Within HISS, W3CrTa4N4 in I4mm (biaxially strained by -1.5% in the (001) plane) is found to have a calculated band gap of 0.0 eV. Within OFR2, C6H18N8O6Se2 in P-1 is found to have a calculated band gap of 2.7 eV. Al7Ir in Fm-3m was studied in r2SCAN meta-GGA, where its calculated band gap equals 0.0 eV. Within HSE06 hybrid DFT, CdHg3Te4 in I-42m is found to have a calculated band gap of 0.3 eV. Within HSE06 hybrid DFT, Co2PuSi2 in Fmmm is found to have a calculated band gap of 0.0 eV. Cu5Au in P-62m was studied in HISS, where its calculated band gap equals 0.0 eV. Within HSE06 hybrid DFT, PbSrO3 in Pm-3m is found to have a calculated band gap of 0.0 eV. In experiments on PbSrO3 (Pnma), the band gap is 1.76 eV (optical). NbAg3S3Te in R3m (cell parameters taken from Ag3VS3Te) was studied in HSE06 hybrid DFT, where its calculated band gap equals 2.3 eV. Within HSE06+D3, Ti4SnS10 in C2/m (+1.2% biaxial strain in the (001) plane) is found to have a calculated band gap of 0.9 eV. Within mBEEF, Al2Ir3Mn in P-3m1 (pressure: 20 GPa) is found to have a calculated band gap of 0.0 eV. Ni2Se in Cmcm (-1% uniaxial strain along [001]) was studied in DFT-LDA, where its calculated band gap equals 0.0 eV. Within GGA-PBEsol, TlY2CsS4 in P-6m2 (cell parameters taken from CsY2TlSe4) is found to have a calculated band gap of 2.0 eV. AgLi2F3 in P-3m1 (pressure: 3 GPa) was studied in r2SCAN meta-GGA, where its calculated band gap equals 2.6 eV. Within HSE06 hybrid DFT, In2LiS3I in Cm is found to have a calculated band gap of 2.3 eV. Within r2SCAN meta-GGA, CmSe2 in P4/nmm is found to have a calculated band gap of 0.0 eV. Zr2S2SeTe in P21/m was studied in BEEF-vdW, where its calculated band gap equals 0.0 eV.